{"formula": "AgNaB₂C₂", "sg": "#164", "xc": "PBEsol", "density of states within about 0.2 eV of the Fermi energy [states/eV per atom]": 0.127}
{"formula": "In6PAs4Sb", "sg": "P3m1", "xc": "r2SCAN", "remark": "doubtful: it includes the strain energy of another functional's geometry", "formation energy [eV/atom]": -0.34}
{"formula": "Ba2ScTaO6", "sg": "P4/mmm", "case": "+0.5% uniaxial strain along [100]", "xc": "PBEsol", "remark": "doubtful", "ε_∞ (isotropic average)": 5.165, "mean long-wavelength refractive index": 2.273}
{"formula": "YGa2", "sg": "P6/mmm", "lab value": "volume 21.10 Å³/atom (diffraction)", "xc": "r2SCAN", "V/N [A^3/atom]": 20.8}
{"formula": "Sb", "sg": "#221", "case": "at 6 GPa", "xc": "PBE", "Fermi-surface average of v_F [10⁵ m/s]": 16.50}
{"formula": "intermetallic FePd₃Cu₃Al", "sg": "#115", "xc": "PBE", "total magnetic moment per atom [Bohr magnetons per atom]": 0.45}
{"formula": "Al3NiN", "sg": "Pm-3m", "xc": "SevenNet-l3i5 (machine-learned potential)", "longitudinal wave speed c_L in a polycrystal [km s⁻¹]": 8.627, "transverse wave speed c_T in a polycrystalline solid [km s⁻¹]": 3.848, "Debye temperature from elastic constants [K]": 566.7}
{"formula": "SnMg₂SiN₄", "sg": "#40", "xc": "MACE-MPA-0 (machine-learned potential)", "formation energy [eV/atom]": -0.73}
{"formula": "CuAlPt₂F₁₂ (copper aluminum platinum fluoride)", "sg": "#2", "xc": "r2SCAN", "remark": "doubtful", "hole eff. mass (directional harmonic avg.) [m_e]": 2.989}
{"formula": "InGaAl₂P₄ (indium gallium aluminum phosphide)", "sg": "#6", "case": "+4.5% shear strain between [001] and [100]", "xc": "PBE0@PBE", "calculated smallest valence-to-conduction band gap at the same k-point [eV]": 2.851}
{"formula": "W₂MoCrN₄ (tungsten molybdenum chromium nitride)", "sg": "#164", "case": "+0.75% uniaxial strain along [11-20]", "xc": "PBEsol", "remark": "doubtful", "unit-cell parameter a [Å]": 2.821, "c lattice constant [Å]": 11.01, "ρ [g cm⁻³]": 12.46, "⟨d_NN⟩ [Å]": 2.116, "smallest first-neighbour distance of chromium [Å]": 2.080, "maximum distance from Cr to its first-shell neighbors [Å]": 2.085}
{"formula": "Al₃NSb₂", "sg": "#156", "xc": "PBE", "calculated electronic band gap [eV]": 0.00}
{"formula": "PtNiSi₂ (platinum nickel silicide)", "sg": "#26", "case": "-3.6% uniaxial strain along [010], other dimensions held", "xc": "PBE", "density of states within about 0.2 eV of the Fermi energy [states/eV per atom]": 0.224, "elastic strain energy [meV per atom]": 15.52, "uniaxial tensile stress (negative in compression) [GPa]": -10.75}
{"formula": "Pb2HfSnO6", "sg": "P4/mmm", "xc": "revPBE", "calculated electronic band gap [eV]": 2.54}
{"formula": "Ta3VSe10", "sg": "P-4", "xc": "PET-MAD-S 1.6 (machine-learned potential)", "elastic stiffness coefficient c44 [GPa]": 19.48, "Poisson's ratio (Voigt–Reuss–Hill average)": 0.230, "longitudinal wave speed c_L in a polycrystal [km s⁻¹]": 2.921, "transverse wave speed c_T in a polycrystalline solid [km s⁻¹]": 1.729, "Debye temperature from elastic constants [K]": 190.2}
{"formula": "YScAlN₃ (yttrium scandium aluminum nitride)", "sg": "#44", "case": "+3.6% biaxial strain in the (001) plane", "xc": "PBEsol", "hole eff. mass (directional harmonic avg.) [m_e]": 0.438, "elastic strain energy [meV per atom]": 37.40, "average in-plane normal stress (+ tensile, − compressive) [GPa]": 13.98}
{"formula": "SiO₂", "sg": "#15", "case": "+1.6% uniaxial strain along [001], other dimensions held", "xc": "non-SCC DFTB (tight binding)", "elastic strain energy [meV per atom]": 0.682, "uniaxial tensile stress (negative in compression) [GPa]": 1.021}
{"formula": "TiHf₄CN₄", "sg": "#160", "case": "-4.5% biaxial strain in the (10-10) plane", "xc": "PBE", "c lattice constant [Å]": 37.17, "ρ [g cm⁻³]": 12.77, "⟨d_NN⟩ [Å]": 2.178, "smallest first-neighbour distance of hafnium [Å]": 2.166, "maximum distance from Hf to its first-shell neighbors [Å]": 2.324, "strain perpendicular to the (10-10) plane [%]": 3.370}
{"formula": "YLaAl₂O₆ (yttrium lanthanum aluminum oxide)", "sg": "#164", "xc": "PBE", "electron band mass [m_e]": 0.40}
{"formula": "Sr2ZrGeO6", "sg": "C2/m", "xc": "PBE", "V/N [A^3/atom]": 12.7}
{"formula": "BaFeCoAs₂ (barium iron cobalt arsenide)", "sg": "#119", "case": "+2% biaxial strain in the (001) plane", "xc": "PBEsol", "density of states within about 0.2 eV of the Fermi energy [states/eV per atom]": 0.643}
{"formula": "CdI2-type HfSe₂", "case": "-3% biaxial strain in the (0001) plane", "xc": "optB86b-vdW", "elastic strain energy [meV per atom]": 20.73, "average in-plane normal stress (+ tensile, − compressive) [GPa]": -4.377}
{"formula": "La₂FeAlO₆ (lanthanum iron aluminum oxide)", "sg": "#225", "xc": "PBE", "density of states within about 0.2 eV of the Fermi energy [states/eV per atom]": 0.253, "degree of spin polarisation around E_F [%]": -1.59, "maximum local spin moment [μ_B]": 3.918}
{"formula": "Pb₂HfTiO₆ (lead hafnium titanium oxide)", "sg": "#25", "xc": "PBE", "remark": "doubtful", "electron band mass [m_e]": 1.07}
{"formula": "Ba₃Ti₂O₇ (barium titanium oxide)", "sg": "#42", "case": "+2% biaxial strain in the (001) plane, other dimensions held", "xc": "PBEsol", "remark": "doubtful", "hole eff. mass (directional harmonic avg.) [m_e]": 1.469}
{"formula": "intermetallic MnFe₂Pt₂Co₇", "sg": "#25", "case": "+4.5% shear strain between [100] and [010]", "xc": "BLYP", "density of states within about 0.4 eV of the Fermi energy [states/eV per atom]": 1.157, "degree of spin polarisation around E_F [%]": -44.47, "maximum local spin moment [μ_B]": 3.295}
{"formula": "intermetallic SnPd₃", "sg": "#221", "case": "on the lattice of CoPd3", "xc": "TPSS", "remark": "doubtful", "density of states within about 0.2 eV of the Fermi energy [states/eV per atom]": 0.228}
{"formula": "Ba₂F₂ClI", "sg": "#99", "case": "-1% uniaxial strain along [110]", "xc": "PBEsol", "static ε_r": 8.9}
{"formula": "Mg₃WS₆ (magnesium tungsten sulfide)", "sg": "#225", "xc": "r2SCAN", "ρ [g cm⁻³]": 3.470, "⟨d_NN⟩ [Å]": 2.551, "unit-cell parameter a [Å]": 9.509, "average Mg-site bond length (first coordination sphere) [Å]": 3.173}
{"formula": "Ti5Al2C3", "sg": "R-3m", "xc": "optB88-vdW", "remark": "doubtful: it includes the strain energy of another functional's geometry", "formation energy [eV/atom]": -0.84}
{"formula": "Ba₄PbSn₅O₁₅ (barium lead tin oxide)", "sg": "#123", "xc": "MACE-MPA-0 (machine-learned potential)", "elastic stiffness coefficient c44 [GPa]": 80.34, "Poisson's ratio (Voigt–Reuss–Hill average)": 0.248, "longitudinal wave speed c_L in a polycrystal [km s⁻¹]": 5.789, "transverse wave speed c_T in a polycrystalline solid [km s⁻¹]": 3.353, "Debye temperature from elastic constants [K]": 454.1}
{"formula": "FeTaSe4", "case": "sheet, +3.6% uniaxial strain along a shortest lattice vector, other dimensions held", "xc": "PBEsol", "work function Φ [eV]": 4.91}